DFT results

AlB2-type VB2 (P6/mmm) was studied in LDA, where its lowest optical phonon at the zone centre (negative if imaginary) equals 495.5 cm⁻¹.
Within PET-OMat-S (machine-learned potential), Sb2GaP3 (Immm) (remark: without LO-TO splitting) is found to have a highest zone-center phonon frequency of 247 cm⁻¹.
Sr2UCu2S5 (C2/m, #12) was studied in PBEsol+SOC, where its largest spin moment on one atom equals 1.614 μB and its largest orbital moment on one atom, in size equals 1.967 μB.
LuTaSe4 (P2/c, #13) (+3.6% shear strain between [001] and [010]) was studied in PET-OMat-S (machine-learned potential), where its energy relative to the unstrained cell equals 2.001 meV/atom and its shear stress equals 0.733 GPa.
Within r²SCAN, C15 ZrCo2 is found to have a density of states within about 0.2 eV of the Fermi level of 1.209 states/eV per atom.
Within MACE-MPA-0 (machine-learned potential), Pt3FePdNi3 (P4mm) is found to have an elastic constant C44 of 101.7 GPa, a Poisson's ratio (Hill average) of 0.336, a longitudinal speed of sound in a polycrystal of 4.669 km/s, a transverse speed of sound in a polycrystal of 2.322 km/s and an elastic Debye temperature of 325.3 K.
Within SCAN, L12 LaPd3 is found to have a volume of 18.4 Å³ per atom. In the lab, LaPd3 (Pm-3m) shows a volume of 18.85 Å³/atom (diffraction).
Within r2SCAN+rVV10, ReNb2WSe8 (P-6m2, #187) is found to have a volume of 21.4 Å³ per atom.
Within r²SCAN, Ga8P4As3Sb (P3m1) (+1% uniaxial strain along [11-20]) (remark: doubtful: the k-mesh, or the interpolation on it, may be too coarse) is found to have a shortest distance from Sb to its first shell of neighbours of 2.537 Å and a longest distance from Sb to its first shell of neighbours of 2.644 Å.
Y4H11F (Cm, #8) was studied in r²SCAN, where its volume equals 9.8 Å³ per atom.
Within DD-RSH-CAM, BiSF (P6_3mc, #186) is found to have a calculated band gap of 2.58 eV.
MnFe5PtCo (Amm2, #38) was studied in GGA-PBEsol, where its formation energy equals 0.00 eV per atom.